DFT results

Within r2SCAN meta-GGA, lead on the hafnium site in trigonal HfNb5C3N3 in P3m1 (1 in 4) is found to have a unit cell dimension a of 3.065 Å, a lattice parameter c of 16.58 Å, an avg. dopant–NN distance (6 neighbors) of 2.383 Å and a relative variation of the volume per atom of 1.019 %.

A neutral Cs vacancy in Cs2KCrBr6 in Fm-3m (30-atom cell, from the pure elements) was studied in PET-OMat-S (machine-learned potential), where its defect formation enthalpy ΔH_f equals 4.05 eV.

Within vdW-DF-cx, the (100) surface of Hg3STe2 in Cmc21 (20.0 Å film) is found to have an electron affinity χ of 4.92 eV.

Within PET-OMat-S (machine-learned potential), a neutral In-on-P antisite (site 4 of 4) in In6NP4As in P3m1 (36-atom cell, from the pure elements) is found to have a defect formation enthalpy ΔH_f of 2.31 eV.

monoclinic ZnN6 in C2 was studied in r2SCAN+D3(BJ)-ATM, where its calculated largest energy gap near the Fermi level equals 3.906 eV and its calculated E_gap (HOMO-LUMO) equals 3.906 eV.

Titanium on the antimony site in rhombohedral SnSb2Te4 in R-3m (1 in 8) was studied in optB88-vdW, where its net spin magnetic moment per cell equals 0.999 μB and its largest atomic spin magnetic moment equals 0.874 μB.

Tantalum on the vanadium site in monoclinic Sr2V2O7 in C2/m (1 in 6) was studied in DFT (PBEsol), where its calculated largest energy gap near the Fermi level equals 3.366 eV and its calculated E_gap (HOMO-LUMO) equals 3.366 eV. Experimentally, undoped Sr2V2O7 (P-1) has a band gap of 2.97 eV (powder, UV-visible absorption edge).

Within r2SCAN+SOC, an orthorhombic HgZnSeTe(110) slab in Pmn2_1 (7.7 Å film) is found to have an ionization energy of 5.57 eV.

cubic Te in Pm-3m was studied in MVS, where its N(E) within ~0.2 eV of E_F equals 0.537 states/eV per atom and its mean Fermi speed equals 16.02 10⁵ m/s.

Within optB88-vdW, tetragonal Pt7ZnSi2 in I4/mmm is found to have a N(E) within ~0.4 eV of E_F of 0.421 states/eV per atom.

Within r2SCAN+rVV10, the (110) surface of Co4Cu in I4/m (11.7 Å film) is found to have a N(E) within ~0.2 eV of E_F of 0.782 states/eV per atom, a spin polarisation in the vicinity of the Fermi level of -63.89 % and a largest atomic spin magnetic moment of 2.146 μB.

NbTi5Si6 in Immm was studied in r2SCAN meta-GGA, where its unit cell dimension a equals 3.592 Å, its b equals 4.283 Å and its lattice parameter c equals 22.82 Å.